{"formula": "AlNaGe", "sg": "#129", "case": "(100) surface plane, 4.2 Å film", "xc": "MACE-MPA-0 (machine-learned potential)", "surface energy [J/m²]": 0.61}
{"formula": "WTaO4", "sg": "#65", "case": "(010) surface plane, 3.6 Å film", "xc": "DFT-PBE", "remark": "doubtful", "density of states within about 0.2 eV of the Fermi level [states/eV per atom]": 0.479}
{"formula": "PVO4", "sg": "#82", "case": "(100) surface plane, 7.9 Å film", "xc": "WC", "largest spin moment on one atom [μB]": 1.925}
{"formula": "chalcopyrite AgGaS2", "sg": "I-42d", "case": "(110) surface, 6.0 Å film", "xc": "DFT (r2SCAN)", "electron affinity [eV]": 3.81}
{"formula": "AlYO3", "sg": "#167", "case": "(11-20) surface plane, 5.3 Å film", "xc": "WC", "electron affinity [eV]": 2.09}
{"formula": "PdTa2S6", "sg": "#12", "case": "2D form, 1 layer", "xc": "PBE+D3(BJ)", "cleavage energy [J/m²]": 0.51}
{"formula": "BiAgOTe", "sg": "#129", "case": "(100) surface plane, 8.1 Å film", "xc": "DFT-PBE", "ionization energy [eV]": 4.05}
{"formula": "Cd3ZnHgSeTe4", "sg": "C222", "xc": "SevenNet-0 (machine-learned potential)", "volume [Å³ per atom]": 33.7}
{"formula": "Sb8TeS11", "case": "2D form", "xc": "HSE06@PBE", "remark": "doubtful", "electron affinity [eV]": 3.92}
{"formula": "Al2AgCo", "sg": "#123", "xc": "DFT-PBEsol", "density of states within about 0.4 eV of the Fermi level [states/eV per atom]": 0.373, "spin polarisation near the Fermi level [%]": 2.92, "largest spin moment on one atom [μB]": 0.537}
{"formula": "VHf2Se6", "case": "2D form", "xc": "DFT-PBEsol", "density of states within about 0.4 eV of the Fermi level [states/eV per atom]": 0.441, "spin polarisation near the Fermi level [%]": 72.30, "largest spin moment on one atom [μB]": 1.206}
{"formula": "chalcopyrite InCuS2", "sg": "#122", "case": "(110) surface plane, 5.9 Å film", "xc": "DFT-PBE", "electron affinity [eV]": 4.29, "experiment": "InCuS2 (chalcopyrite, I-42d): electron affinity 4.04 eV"}
{"formula": "Al2GaInO6", "sg": "#8", "xc": "DFT-PBE", "remark": "doubtful", "hole mass (harmonic mean over directions) [m_e]": 1.033}
{"formula": "PbGeBr2I2", "sg": "#10", "case": "2D form, 1 layer", "xc": "DFT (LDA)", "remark": "doubtful: it includes the strain energy of another functional's geometry", "formation energy [eV per atom]": -0.93}
{"formula": "delafossite CoPtO2", "case": "(11-20) surface plane, 4.2 Å film", "xc": "r2SCAN+rVV10", "remark": "doubtful: it includes the strain energy of another functional's geometry", "surface energy [J/m²]": 2.38}
{"formula": "3C-SiC", "sg": "#216", "case": "(110) surface plane, 7.7 Å film, hydrogen-capped", "xc": "DFT-PBE", "electron affinity [eV]": 3.07}
{"formula": "CdZnTe2", "sg": "I-42d", "case": "(110) surface, 11.1 Å film", "xc": "DFT-PBE", "calculated smallest direct gap [eV]": 1.498}
{"formula": "B2 MnNi", "case": "(110) surface plane, 10.1 Å film", "xc": "DFT-PBEsol", "magnetic moment [μB per atom]": 2.16}
{"formula": "L12 AuAg3", "sg": "#221", "xc": "DFT-PBE", "volume [Å³ per atom]": 18.0}
{"formula": "MgCu2-type Ni2Sc", "xc": "DFT (LDA)", "density of states within about 0.4 eV of the Fermi level [states/eV per atom]": 0.783}
{"formula": "Si2CGe", "sg": "#156", "case": "(11-20) surface plane, 3.5 Å film", "xc": "DFT-PBE", "surface energy [J/m²]": 0.30}
{"formula": "BiY2O2", "sg": "#139", "case": "neutral interstitial carbon (C_i), under -0.75% of biaxial strain in the (001) plane (on the ordered crystal's own axes), 25-atom cell, from the pure elements", "xc": "DFT-PBE", "remark": "doubtful: it includes the strain energy of another functional's geometry", "formation energy [eV]": 3.75}
{"formula": "WMoSe4", "sg": "P-6m2", "case": "neutral Se vacancy (next to 3 Mo), 24-atom cell, from the pure elements", "xc": "MACE-MPA-0+D3(BJ) (machine-learned potential)", "formation energy [eV]": 2.92}
{"formula": "SrTiO3", "sg": "P4mm", "xc": "DFT-PBEsol", "volume [Å³ per atom]": 11.8, "experiment": "SrTiO3 (Pm-3m): volume 11.85 Å³/atom (diffraction)"}